First-principles data

With r2SCAN+U, we obtain for ZnNiGe2O6 [C2/c] a bulk modulus B of 125 GPa.
With r2SCAN+rVV10, we obtain for Pb2AuI7 [P-1] a bulk modulus B of 18 GPa.
With r2SCAN+rVV10, we obtain for Ga2CaSe4 [P-3m1] a bulk modulus B of 35 GPa.
Calculations on Bi3Sr5N [I4/mcm] with r2SCAN+rVV10 yield a bulk modulus B of 31 GPa.
With r2SCAN, we obtain for SrIn2O4 [Fd-3m] a bulk modulus B of 129 GPa.
Calculations on V8N [P42/mnm] with r2SCAN yield a bulk modulus B of 214 GPa.
Calculations on Na2Mg(CO3)2 [R-3] with r2SCAN+rVV10 yield a bulk modulus B of 81 GPa. As measured, Na2Mg(CO3)2 (R-3) has a bulk modulus of 71.1 GPa (single crystal, synchrotron single-crystal XRD in a diamond-anvil cell to 13.7 GPa).
With r2SCAN, we obtain for Ga4TeSe3 [P63mc] a bulk modulus B of 21 GPa.
With r2SCAN, we obtain for InCu2Ce [Fm-3m] a bulk modulus B of 79 GPa. In the lab, it shows a bulk modulus of 97 GPa (295 K, powder X-ray diffraction under pressure).
Calculations on V2MnAg2BaO8 [P-3] with r2SCAN+rVV10 yield a bulk modulus B of 95 GPa.
Calculations on Zr6P2O [C2/m] with r2SCAN yield a bulk modulus B of 147 GPa.
Calculations on HP-Bi2O3 [P31c] with r2SCAN yield a bulk modulus B of 42 GPa. Experiment gives it a bulk modulus of 32.8 GPa (equation of state from high-pressure diffraction).